{"formula": "Cr5O12", "sg": "Pbcn", "xc": "r2SCAN+U", "CBM effective mass [mₑ]": 9.60}
{"formula": "InNd3S6", "sg": "Pnnm", "xc": "r2SCAN meta-GGA", "bulk modulus (K) [GPa]": 80.4}
{"formula": "PdF2", "sg": "Pbca", "xc": "r2SCAN meta-GGA", "cell volume per atom [Å³ per atom]": 13.9, "expt.": "PdF2 (P42/mnm): volume 13.64 Å³/atom (diffraction)"}
{"formula": "Co3ZrAs2", "sg": "C2/m", "xc": "r2SCAN meta-GGA", "As 4p orbital occupancy per atom": 3.7, "occupied As 4p band center relative to the Fermi level [eV]": -5.25}
{"formula": "YCe2N3", "sg": "Immm", "xc": "r2SCAN meta-GGA", "imaginary dielectric function ε2 (interband only) at 3 eV": 4.4, "imaginary dielectric function ε2 (interband only) at 5 eV": 4.7}
{"formula": "Cu2Y3Si4", "sg": "C2/m", "xc": "r2SCAN meta-GGA", "minimum copper–silicon bond distance d_min [Å]": 2.27, "minimum yttrium–copper bond distance d_min [Å]": 3.01, "minimum yttrium–silicon bond distance d_min [Å]": 3.03}
{"formula": "Na5AuO2(CO3)", "sg": "Pmm2", "xc": "r2SCAN shifted to the HSE06 gap", "long-wavelength limit of the optical refractive index n∞": 1.67, "ε∞": 2.79, "optical constant n at 589 nm": 1.71, "double refraction at long wavelengths": 0.187, "589 nm birefringence": 0.215, "constringence": 20}
{"formula": "BaIn2Sn", "sg": "P21/m", "xc": "r2SCAN meta-GGA", "shortest In–In distance [Å]": 2.83, "minimum indium–tin bond distance d_min [Å]": 2.89, "minimum barium–indium bond distance d_min [Å]": 3.57}
{"formula": "Sn3Pd4YLa2", "sg": "P-4m2", "xc": "r2SCAN meta-GGA", "heat of formation [eV atom⁻¹]": -0.89}
{"formula": "CoUSbH2", "sg": "P63/mmc", "xc": "r2SCAN meta-GGA", "magnetization M [μB per atom]": 0.00}
{"formula": "Al3AuCa3", "sg": "C2/m", "xc": "r2SCAN meta-GGA", "intraband plasma frequency [eV]": 3.24, "Fermi velocity vF (rms) [×10⁵ m/s]": 3.94, "interconnect figure of merit ρλ [×10⁻¹⁶ Ω m²]": 20.1, "minimum unscreened plasma frequency [eV]": 2.48, "max. plasma freq. [eV]": 4.19, "resistivity–mean free path product along the best axis [×10⁻¹⁶ Ω m²]": 13.2}
{"formula": "CuCr2WO8", "sg": "Cmmm", "xc": "r2SCAN+U", "⟨q_Bader⟩(Cu) [e]": 1.33, "⟨q_Bader⟩(Cr) [e]": 2.06, "⟨q_Bader⟩(W) [e]": 3.23, "⟨q_Bader⟩(O) [e]": -1.09}